formula & space group & case & method & remark & result & experimental value \\
\hline
monoclinic Zn₁₇GaSe₃S₆Te₉ & Cm & - & HSE06 hybrid DFT & - & highest spin moment of any atom 0.229 Bohr magnetons & - \\
monoclinic ordered Al₀.₄In₀.₄Ga₀.₂As & Pm & - & DFT (PBE) & - & CBM effective mass 0.04 mₑ & - \\
monoclinic MgMo₄Al & C2/m & neutral Al(Mg) defect, 36 atoms per supercell, pure elements as reference & DFT (PBEsol) & - & formation energy E_f -1.45 eV & - \\
KNbS2 & P63/mmc & (11-20) surface, 3.4 Å film & DFT (PBE) & doubtful & workfunction 2.92 eV & - \\
SnAl2O4 & Ama2 & - & SevenNet-0+D3(BJ) (machine-learned potential) & - & incompressibility 60 GPa & - \\
α-B & R-3m & neutral B interstitial, 48-atom cell, from the pure elements & MS2 & doubtful: it includes the strain energy of another functional's geometry & formation energy E_f 5.70 eV & - \\
trigonal BiSbTe & P3m1 & - & DFT (PBEsol) & - & ΔE_f -0.09 eV/atom & - \\
BiNbO4 & Pnna & Pb substituting for Bi, 1 in 8 & DFT-LDA & - & calculated largest energy gap near the Fermi level 2.622 eV; calculated gap between the highest occupied and lowest unoccupied levels 0.000 eV & undoped BiNbO4 (Pnna): band gap 3.08 eV (powder, diffuse reflectance) \\
orthorhombic PtGe₂ & Pnnm & Ga(Ge) defect, doped with 25% gallium and biaxially strained by +1% in the (100) plane & DFT (PBEsol) & - & density of states N(E) averaged over approximately E_F ± 0.4 eV 0.452 states/eV per atom & - \\
pyrite-type CdSe2 & Pa-3 & (001) surface, 13.5 Å film & DFT (PBE) & - & average nearest-neighbour interatomic distance 2.527 Å; separation of the film's two opposite outermost atomic planes 11.82 Å; shortest interatomic distance 2.398 Å & - \\
GaAl4As3Sb2 & R3m & - & HSE06 hybrid DFT & - & calculated direct gap E_g,dir 0.865 eV & - \\
lautite (CuAsS) & - & (001)-oriented surface, 10.9-Å-thick slab & DFT (PBE) & - & workfunction 4.87 eV & - \\
tetragonal Nb₄N₅ & I4/m & - & DFT (PBE) & - & ΔE_f -1.08 eV/atom & - \\
MnSe2O6 & P21/c & Sb substituting for Se, 25% Sb & LAK & - & calculated largest energy gap near the Fermi level 1.170 eV; calculated gap between the highest occupied and lowest unoccupied levels 1.170 eV & - \\
monoclinic BaSnO₂ & P2₁/c & - & SevenNet-l3i5 (machine-learned potential) & - & ΔE_f -2.00 eV/atom & - \\
NbMoN2 & P-6m2 & neutral N vacancy, 48-atom cell, from the pure elements & r2SCAN meta-GGA & - & formation energy E_f 0.41 eV & - \\
tetragonal RhCuAl₄(100) surface & I422 & 9.0-Å-thick slab & DFT (PBE) & - & workfunction 4.45 eV & - \\
TiAl2GaO6 & R3 & - & WC & doubtful: it includes the strain energy of another functional's geometry & ΔE_f -2.67 eV/atom & - \\
hexagonal YSi₂ & P6/mmm & - & AM05 & - & density of states N(E) averaged over approximately E_F ± 0.4 eV 0.536 states/eV per atom & - \\
trigonal ordered Si₀.₅Ge₀.₂₅Sn₀.₂₅(11-20) surface & P3m1 & H-capped slab of thickness 8.2 Å & HSEsol & - & calculated bandgap 1.94 eV & - \\
rhombohedral ordered Hg₀.₅Mg₀.₅Se₀.₅Te₀.₅(11-20) surface & R3m & 9.0-Å-thick slab & DFT (PBE) & - & E_vac − E_VBM 5.50 eV & - \\
trigonal NiCo₂Ge₂ & P3m1 & - & DFT-LDA & - & lattice parameter a 3.829 Å; cell length c 4.791 Å & - \\
tetragonal Cu₂ZnSiSe₄ & I-4 & Bi(Si) defect, 1 of 4 replaced & PBEsol+D3 & - & calculated largest energy gap near the Fermi level 0.296 eV; calculated gap between the highest occupied and lowest unoccupied levels 0.000 eV & undoped Cu2ZnSiSe4 (wurtz-stannite, Pmn21): band gap 2.2 eV (indirect, E parallel to c, extrapolated to 0 K) \\
monoclinic ordered Ba₀.₅Sr₀.₅Al₄ & C2/m & In(Al) defect (site 3 of 3), 1 of 24 replaced & DFT (PBE) & - & substitutional energy -0.01 eV & - \\
orthorhombic ordered NiGe₀.₅Si₀.₅(010) surface & Pmn2₁ & 5.3-Å-thick slab & DFT (PBE) & doubtful: it includes the strain energy of another functional's geometry & surface energy γ 1.52 J/m² & - \\
monoclinic ordered InTe₀.₂₅S₀.₂₅Se₀.₅ & Cm & - & PBE+D3(BJ) & - & average interlayer distance d 8.387 Å & - \\
MgTiB4 & P6/mmm & (11-20) surface, 4.5 Å film & DFT-LDA & - & density of states N(E) averaged over approximately E_F ± 0.2 eV 0.510 states/eV per atom & - \\
rhombohedral Ba₂ScTaS₆ & R-3 & - & DFT (PBE) & - & volume per atom 24.1 A^3/atom & - \\
triclinic ordered Si₀.₅Sn₀.₅ & P1 & Al(Si) defect (site 4 of 4), 1 of 16 replaced & r2SCAN meta-GGA & - & lattice parameter a 4.197 Å; length of lattice vector b 7.369 Å; cell length c 7.412 Å; mean distance between the dopant and its 4 nearest neighbours 2.622 Å; ΔV/V (per-atom volumes) 0.261 % & - \\
Mg3Zn4O7 & R3m & neutral Zn vacancy (site 2 of 4), 42-atom cell & DFT (PBE) & - & total spin magnetic moment of the cell 1.993 Bohr magnetons; highest spin moment of any atom 0.338 Bohr magnetons & - \\
tetragonal SnSi₂(110) surface & I4/mmm & 9.4-Å-thick slab & DFT (PBEsol) & - & surface energy γ 0.68 J/m² & - \\
hcp Ag(0001) surface & - & 19.1-Å-thick slab & DFT (PBEsol) & - & density of states N(E) averaged over approximately E_F ± 0.2 eV 0.300 states/eV per atom & - \\